First-principles data

compound & symmetry & theory & remark & result & observed \\
\hline
LiMg₄AlV₄O₁₀ & P-1 & r2SCAN+U & - & maximum local moment m_max 2.17 Bohr magnetons; magnetisation μ0M 0.00 T; energetic preference for ferromagnetism over the lowest-lying alternative ordering -213 meV per magnetic atom & - \\
NiTh(BO₃)₂ & R-3 & r2SCAN+U & the magnetic order is undecided & maximum local moment m_max 1.74 Bohr magnetons; magnetisation μ0M 0.00 T; energetic preference for ferromagnetism over the lowest-lying alternative ordering 0.0 meV per magnetic atom & - \\
Ba₃₂Y₁₅AgO₄₈F₁₆ & Cm & r2SCAN meta-GGA & - & maximum local moment m_max 0.65 Bohr magnetons; magnetisation μ0M 0.01 T & - \\
Cs₃Rb₂Ti₈O₁₈ & Pm & r2SCAN meta-GGA & the magnetic order is undecided & maximum local moment m_max 0.20 Bohr magnetons; magnetisation μ0M 0.03 T; magnitude of the spin polarisation P at the Fermi energy 78 %; energetic preference for ferromagnetism over the lowest-lying alternative ordering 0.0 meV per magnetic atom & - \\
LaCu₂Si & P6₃/mmc & r2SCAN meta-GGA & - & maximum local moment m_max 0.13 Bohr magnetons; magnetisation μ0M 0.09 T; magnitude of the spin polarisation P at the Fermi energy 31 % & - \\
ordered Mn₂In₀.₅Al₂.₅ & P4/nmm & r2SCAN meta-GGA & - & maximum local moment m_max 3.14 Bohr magnetons; magnetisation μ0M 0.00 T; magnitude of the spin polarisation P at the Fermi energy 0.00 %; energetic preference for ferromagnetism over the lowest-lying alternative ordering -23 meV per magnetic atom & - \\
LiFeIr3Al & P-6 & r2SCAN meta-GGA & - & maximum local moment m_max 3.24 Bohr magnetons; magnetisation μ0M 0.57 T; magnitude of the spin polarisation P at the Fermi energy 32 %; energetic preference for ferromagnetism over the lowest-lying alternative ordering 24 meV per magnetic atom & - \\
CuNi₂S₃ & R3m & r2SCAN meta-GGA & - & maximum local moment m_max 1.16 Bohr magnetons; magnetisation μ0M 0.00 T; magnitude of the spin polarisation P at the Fermi energy 0.00 % & - \\
CrSnAsO6 & P42nm & HSE06 hybrid DFT & the magnetic order is undecided & maximum local moment m_max 2.44 Bohr magnetons; magnetisation μ0M 0.00 T; energetic preference for ferromagnetism over the lowest-lying alternative ordering -1 meV per magnetic atom & - \\
VWHg & Pbcm & r2SCAN meta-GGA & - & maximum local moment m_max 1.61 Bohr magnetons; magnetisation μ0M 0.00 T; magnitude of the spin polarisation P at the Fermi energy 0.00 %; energetic preference for ferromagnetism over the lowest-lying alternative ordering -107 meV per magnetic atom & - \\
CoPd5Te4 & C2 & r2SCAN meta-GGA & - & maximum local moment m_max 1.46 Bohr magnetons; magnetisation μ0M 0.00 T; magnitude of the spin polarisation P at the Fermi energy 0.00 %; energetic preference for ferromagnetism over the lowest-lying alternative ordering -4.2 meV per magnetic atom & - \\
GdHf₁₆Ta(CN₂)₉N₁₈ & P3 & r2SCAN meta-GGA & the magnetic order is undecided & maximum local moment m_max 6.84 Bohr magnetons; magnetisation μ0M 0.10 T; energetic preference for ferromagnetism over the lowest-lying alternative ordering 0.0 meV per magnetic atom & - \\
PrEu₂O₃ & P-3m1 & r2SCAN meta-GGA & 4f moments left out; the magnetic order is undecided & maximum local moment m_max 6.60 Bohr magnetons; magnetisation μ0M 1.67 T; magnitude of the spin polarisation P at the Fermi energy 32 %; energetic preference for ferromagnetism over the lowest-lying alternative ordering 2 meV per magnetic atom & - \\
Pt₄B & P-3m1 & r2SCAN meta-GGA & the magnetic order is undecided & maximum local moment m_max 0.40 Bohr magnetons; magnetisation μ0M 0.10 T; magnitude of the spin polarisation P at the Fermi energy 10 %; energetic preference for ferromagnetism over the lowest-lying alternative ordering 0.0 meV per magnetic atom & - \\
ZrFeSi & Pnma & r2SCAN meta-GGA & - & maximum local moment m_max 2.35 Bohr magnetons; magnetisation μ0M 0.51 T; magnitude of the spin polarisation P at the Fermi energy 44 % & - \\
NiO & P63mc & r2SCAN meta-GGA & - & maximum local moment m_max 1.49 Bohr magnetons; magnetisation μ0M 0.00 T; energetic preference for ferromagnetism over the lowest-lying alternative ordering -65 meV per magnetic atom & NiO (rhombohedrally distorted rocksalt, antiferromagnetic, Fm-3m): ordered moment = 1.9 μB (for Ni, 7.7 K, neutron powder diffraction) \\
Re₂FeNi₁₂Ir₈B₆ & Fm-3m & r2SCAN meta-GGA & - & maximum local moment m_max 3.42 Bohr magnetons; magnetisation μ0M 0.35 T; magnitude of the spin polarisation P at the Fermi energy 77 %; energetic preference for ferromagnetism over the lowest-lying alternative ordering 68 meV per magnetic atom & - \\
La₂₄V₇O₄₅(BO₃) & P1 & HSE06 hybrid DFT & the magnetic order is undecided & maximum local moment m_max 1.44 Bohr magnetons; magnetisation μ0M 0.13 T; energetic preference for ferromagnetism over the lowest-lying alternative ordering 0.0 meV per magnetic atom & - \\
SmCo₂In & Pmma & r2SCAN meta-GGA & 4f moments left out; the magnetic order is undecided & maximum local moment m_max 1.93 Bohr magnetons; magnetisation μ0M 0.00 T; magnitude of the spin polarisation P at the Fermi energy 0.00 %; energetic preference for ferromagnetism over the lowest-lying alternative ordering -3 meV per magnetic atom & - \\
CuO & P-1 & r2SCAN+U+rVV10 & - & maximum local moment m_max 0.68 Bohr magnetons; magnetisation μ0M 0.00 T; energetic preference for ferromagnetism over the lowest-lying alternative ordering -61 meV per magnetic atom & CuO (C2/c): ordered moment = 0.64 μB (for Cu) \\
Bi₂NiO₄ & P4₂/mbc & r2SCAN meta-GGA & - & maximum local moment m_max 1.63 Bohr magnetons; magnetisation μ0M 0.00 T; energetic preference for ferromagnetism over the lowest-lying alternative ordering -12.2 meV per magnetic atom & - \\
Mn3In2Cl8 & R-3m & r2SCAN+rVV10 & - & maximum local moment m_max 4.42 Bohr magnetons; magnetisation μ0M 0.00 T; energetic preference for ferromagnetism over the lowest-lying alternative ordering -4 meV per magnetic atom & - \\
Mn₂Co₅Ir₁₃ & Cm & r2SCAN meta-GGA & the magnetic order is undecided & maximum local moment m_max 3.52 Bohr magnetons; magnetisation μ0M 0.00 T; magnitude of the spin polarisation P at the Fermi energy 0.00 %; energetic preference for ferromagnetism over the lowest-lying alternative ordering -69 meV per magnetic atom & - \\
Ir₂FeGa & Fm-3m & r2SCAN meta-GGA & - & maximum local moment m_max 3.40 Bohr magnetons; magnetisation μ0M 0.97 T; magnitude of the spin polarisation P at the Fermi energy 69 %; energetic preference for ferromagnetism over the lowest-lying alternative ordering 96 meV per magnetic atom & - \\